{"compound": "L12 LuPd3", "method": "GGA-PBE", "mean Fermi velocity [10⁵ m/s]": 4.078}
{"compound": "TiTaGe2", "space_group": "P4/mmm", "method": "LAK", "remark": "doubtful", "mean Fermi velocity [10⁵ m/s]": 4.544}
{"compound": "Pt2CuAl", "space_group": "I-4m2", "method": "AM05", "remark": "doubtful", "mean Fermi velocity [10⁵ m/s]": 6.599}
{"compound": "D022 VAl3", "system": "uniaxially strained by -1.6% along [110]", "method": "LDA", "mean Fermi velocity [10⁵ m/s]": 2.141}
{"compound": "SrSi", "space_group": "Cmcm", "method": "GGA-PBE", "remark": "doubtful", "mean Fermi velocity [10⁵ m/s]": 3.590}
{"compound": "B2 PdMg", "method": "GGA-PBEsol", "remark": "doubtful", "mean Fermi velocity [10⁵ m/s]": 6.438}
{"compound": "NbC", "space_group": "P6_3/mmc", "system": "in the unit cell of NbN", "method": "BLYP", "remark": "doubtful", "mean Fermi velocity [10⁵ m/s]": 4.017}
{"compound": "RhAl3", "space_group": "P-6m2", "method": "r²SCAN", "remark": "doubtful", "mean Fermi velocity [10⁵ m/s]": 5.784}
{"compound": "α-Ta2C", "space_group": "P-3m1", "system": "at 3 GPa", "method": "GGA-PBEsol", "remark": "doubtful", "mean Fermi velocity [10⁵ m/s]": 4.091}
{"compound": "cubic ReO3", "space_group": "Pm-3m", "system": "uniaxially strained by -1.5% along [110]", "method": "GGA-PBEsol", "mean Fermi velocity [10⁵ m/s]": 8.764, "Drude plasma energy (mean over directions) [eV]": 5.856, "resistivity times mean free path, ρλ (mean over directions) [10⁻¹⁶ Ω m²]": 12.86, "energy relative to the unstrained cell [meV/atom]": 2.138, "uniaxial stress, positive in tension [GPa]": -3.495, "experimental value": "ReO3 (Pm-3m): plasma energy = 5.5 eV (by Drude analysis of optical data, on a bulk sample)"}
{"compound": "B2 ScPt", "method": "GGA-PBEsol", "remark": "doubtful", "mean Fermi velocity [10⁵ m/s]": 6.941}
{"compound": "LaAlSi", "space_group": "P-6m2", "method": "GGA-PBEsol", "mean Fermi velocity [10⁵ m/s]": 4.125, "Drude plasma energy (mean over directions) [eV]": 1.848, "Drude plasma energy (in the basal plane) [eV]": 1.886, "resistivity times mean free path, ρλ (mean over directions) [10⁻¹⁶ Ω m²]": 64.79, "resistivity times mean free path, ρλ (in the basal plane) [10⁻¹⁶ Ω m²]": 62.93, "resistivity times mean free path, ρλ (along c) [10⁻¹⁶ Ω m²]": 68.85, "experimental value": "LaAlSi (I41md): plasma energy = 1.49 eV (single crystal, 295 K, infrared reflectivity)"}
{"compound": "L1₁-ordered PtCu", "method": "r²SCAN", "mean Fermi velocity [10⁵ m/s]": 8.025, "Drude plasma energy (mean over directions) [eV]": 7.189, "Drude plasma energy (in the basal plane) [eV]": 8.050, "Drude plasma energy (along c) [eV]": 5.042, "resistivity times mean free path, ρλ (mean over directions) [10⁻¹⁶ Ω m²]": 8.148, "resistivity times mean free path, ρλ (in the basal plane) [10⁻¹⁶ Ω m²]": 6.596}
{"compound": "B2 CoAl", "space_group": "Pm-3m", "method": "WC", "remark": "doubtful", "mean Fermi velocity [10⁵ m/s]": 2.970}
{"compound": "L12 Ag3In", "system": "(001) biaxial strain, ε∥ = -1.5%, ε⊥ = 0", "method": "r²SCAN", "mean Fermi velocity [10⁵ m/s]": 12.76, "Drude plasma energy (mean over directions) [eV]": 8.673, "Drude plasma energy (in the basal plane) [eV]": 8.682, "Drude plasma energy (along c) [eV]": 8.655, "resistivity times mean free path, ρλ (mean over directions) [10⁻¹⁶ Ω m²]": 9.058, "resistivity times mean free path, ρλ (in the basal plane) [10⁻¹⁶ Ω m²]": 9.007}
{"compound": "β-LiAl", "system": "pressure: 15 GPa", "method": "revPBE", "mean Fermi velocity [10⁵ m/s]": 5.132}
{"compound": "L12 ScPt3", "method": "r²SCAN", "remark": "doubtful", "mean Fermi velocity [10⁵ m/s]": 4.086}
{"compound": "LiIr", "space_group": "P-6m2", "method": "LDA", "remark": "doubtful", "mean Fermi velocity [10⁵ m/s]": 5.140}
{"compound": "CsCl-type LiAg", "method": "GGA-PBEsol", "remark": "doubtful", "mean Fermi velocity [10⁵ m/s]": 9.963}
{"compound": "AgCuIn2", "space_group": "P3m1", "method": "r²SCAN+SOC", "remark": "doubtful", "mean Fermi velocity [10⁵ m/s]": 9.754}
{"compound": "hcp Mg", "method": "r²SCAN", "remark": "doubtful", "mean Fermi velocity [10⁵ m/s]": 9.201}
{"compound": "CrB-type BaPb", "method": "r²SCAN", "remark": "doubtful", "mean Fermi velocity [10⁵ m/s]": 3.869}
{"compound": "IrCuAl2", "space_group": "P4/mmm", "method": "LDA+SOC", "remark": "doubtful", "mean Fermi velocity [10⁵ m/s]": 6.599}
{"compound": "beta′-CdAg", "method": "PBE+D3(BJ)", "remark": "doubtful", "mean Fermi velocity [10⁵ m/s]": 14.58}